{"compound": "monoclinic HfO2", "observed": "band gap 5.8 eV (monoclinic)", "method": "PBE0@PBE", "calculated band-gap energy [eV]": 6.62}
{"compound": "ordered Sc0.5Ga0.5N", "space_group": "C2/m", "method": "DFT-PBE", "density [g/cm³]": 5.511, "average nearest-neighbor distance [Å]": 2.155, "length of lattice vector a [Å]": 10.33, "unit cell dimension b [Å]": 3.120, "c lattice constant [Å]": 5.400, "angle between the a and c axes of the conventional cell [deg]": 98.90}
{"compound": "(010) marcasite-type NiAs2 surface", "system": "thickness t = 8.6 Å", "method": "DFT-PBE", "density of states N(E) averaged over approximately E_F ± 0.2 eV [states/eV per atom]": 0.515}
{"compound": "(110) zinc-blende MgSe surface", "system": "thickness t = 12.6 Å", "method": "SevenNet-0+D3(BJ) (machine-learned potential)", "E_surf [J m-2]": 0.70}
{"compound": "SbNbSe4", "space_group": "P2/m", "system": "two-dimensional (2D) nanosheet, 1-layer-thick film", "method": "rVV10", "density of states N(E) averaged over approximately E_F ± 0.2 eV [states/eV per atom]": 0.206}
{"compound": "Sn2GeSi5", "space_group": "Cm", "system": "As substituting for Si (site 8 of 10), 1 in 30", "method": "PET-MAD-S 1.6 (machine-learned potential)", "substitution energy E_sub [eV]": 0.19}
{"compound": "CdZnS2", "space_group": "P-4m2", "system": "neutral Cd-on-S antisite, 32-atom cell", "method": "WC", "calculated widest DOS gap near the Fermi level E_F [eV]": 1.183, "calculated HOMO-LUMO energy gap ΔE_HL [eV]": 0.546}
{"compound": "(001) Ta2HfC3 surface", "space_group": "Cmcm", "system": "thickness t = 6.7 Å", "method": "rev-vdW-DF2", "density of states N(E) averaged over approximately E_F ± 0.2 eV [states/eV per atom]": 0.239}
{"compound": "SiCO4", "space_group": "C222_1", "method": "HSE06@PBE", "calculated widest DOS gap near the Fermi level E_F [eV]": 8.579, "calculated HOMO-LUMO energy gap ΔE_HL [eV]": 8.579}
{"compound": "Zr6Ba2BCl17", "space_group": "I4/m", "system": "selenium-on-chlorine substitution (site 4 of 4), 1 in every 17 substituted", "method": "DFT-PBE", "remark": "doubtful", "total magnetization of the cell [Bohr magnetons]": 1, "max. atomic spin moment m_s [Bohr magnetons]": 0.199}
{"compound": "BiTiScLaO6", "space_group": "Pm", "method": "DFT-r2SCAN", "remark": "doubtful", "density of states N(E) averaged over approximately E_F ± 0.4 eV [states/eV per atom]": 0.038}
{"compound": "Co3Ge2", "space_group": "P-6m2", "method": "DFT-PBE", "volume [Å³ per atom]": 13.0}
{"compound": "PbSnS2", "system": "(110) surface slab, parent-cubic {100} orientation, thickness of about 12 Å, with replacement of the outermost lead by mercury", "method": "DFT-PBE", "density of states N(E) averaged over approximately E_F ± 0.2 eV [states/eV per atom]": 0.273}
{"compound": "ordered Sn0.25Ge0.75O2", "space_group": "P2", "method": "DFT-PBEsol", "static dielectric constant ε_0": 14.7}
{"compound": "ordered Hf0.5Ti0.5Si2", "space_group": "F222", "method": "AM05", "remark": "doubtful: it includes the strain energy of another functional's geometry", "ΔH_f [eV/atom]": -0.67}
{"compound": "HgSnNP", "space_group": "P3m1", "system": "(11-20) surface, 7.9 Å film", "method": "DFT-PBE", "conduction band minimum below the vacuum level [eV]": 4.53}
{"compound": "monoclinic ZrO2", "space_group": "P21/c", "system": "(010) surface, 10.4 Å film", "observed": "ZrO2 (monoclinic, P21/c): mean surface energy 3.4 J/m² (surface enthalpy, anhydrous surface, averaged over facets, calorimetry on nanoparticles)", "method": "DFT-PBE", "remark": "doubtful: it includes the strain energy of another functional's geometry", "E_surf [J m-2]": 2.28}
{"compound": "(110) 3C-SiC surface", "system": "hydrogen-terminated film, 4.6 Å thick", "method": "DFT-PBE", "ionization potential [eV]": 5.26}
{"compound": "tetragonal HfSrO3", "space_group": "I4/mcm", "observed": "HfSrO3 (Pnma): formation enthalpy -1784 kJ/mol (298 K, Kubaschewski's thermochemical tables)", "method": "revPBE", "ΔH_f [eV/atom]": -3.16}
{"compound": "1T-SnSe2", "space_group": "P-3m1", "system": "two-dimensional (2D) nanosheet, 2-layer slab", "observed": "SnSe2 (P-3m1): electron affinity 5.18 eV (n-type)", "method": "DFT-r2SCAN", "conduction band minimum below the vacuum level [eV]": 5.32}
{"compound": "ordered Hf0.25Zr0.75Se2", "space_group": "C222", "method": "DFT-PBEsol", "remark": "doubtful: it includes the strain energy of another functional's geometry", "ΔH_f [eV/atom]": -1.19}
{"compound": "ordered AgBr0.75Cl0.25", "space_group": "Pm-3m", "method": "PET-OMAD-S (machine-learned potential)", "G_H [GPa]": 9.18, "polycrystalline Young's modulus (Hill) [GPa]": 25.97, "alloy formation enthalpy from the Fm-3m parent compounds AgBr and AgCl [meV per atom]": 3.915, "Voigt-Reuss-Hill Poisson ratio ν_VRH": 0.415, "longitudinal sound velocity v_l (polycrystalline) [km/s]": 3.094, "polycrystalline transverse sound velocity [km/s]": 1.179}
{"compound": "LiSiNO", "space_group": "Pca2_1", "method": "rev-vdW-DF2", "calculated min. direct gap [eV]": 5.627}
{"compound": "Li3BN2", "space_group": "I41/amd", "system": "O substituting for N, 1 in 8", "method": "RPBE", "remark": "doubtful", "total magnetization of the cell [Bohr magnetons]": 1}
{"compound": "3R-MoTe2", "system": "two-dimensional (2D) nanosheet, 2-layer slab", "observed": "MoTe2 (P63/mmc): ionisation energy 4.9 eV ((0001) face, photoemission)", "method": "DFT (LDA)", "remark": "doubtful", "ionization potential [eV]": 5.05}
{"compound": "TlNa", "system": "(001) surface slab, film thickness ~8 Å", "method": "PBE+D3", "density of states N(E) averaged over approximately E_F ± 0.2 eV [states/eV per atom]": 0.666}
{"compound": "GeSSe", "space_group": "P3m1", "system": "sheet, 1 layer", "method": "PBE+D3(BJ)", "ΔH_f [eV/atom]": -0.17}
{"compound": "HfTe2", "space_group": "P-3m1", "system": "two-dimensional (2D) nanosheet, 1-layer-thick film", "method": "DFT-r2SCAN", "work function φ [eV]": 4.78}
{"compound": "In2Ga3As4Sb", "space_group": "Cm", "system": "(010) surface, 4.2 Å film", "method": "PET-OMat-S (machine-learned potential)", "E_surf [J m-2]": 0.38}
{"compound": "(001) NiTiSi2 surface", "space_group": "Pmmn", "system": "thickness t = 4.8 Å", "method": "DFT-PBEsol", "average nearest-neighbor distance [Å]": 2.357, "slab thickness between the outermost nuclei [Å]": 2.676, "separation of the closest pair of atoms [Å]": 2.310}
{"compound": "SnSb2Se2Te2", "space_group": "R3m", "system": "two-dimensional (2D) nanosheet, 1-layer-thick film", "method": "rev-vdW-DF2", "ΔH_f [eV/atom]": -0.20}
{"compound": "(110) β-Co surface", "system": "thickness t = 7.4 Å", "observed": "Co (fcc, Fm-3m): work function 5 eV", "method": "DFT (LDA)", "work function φ [eV]": 4.75}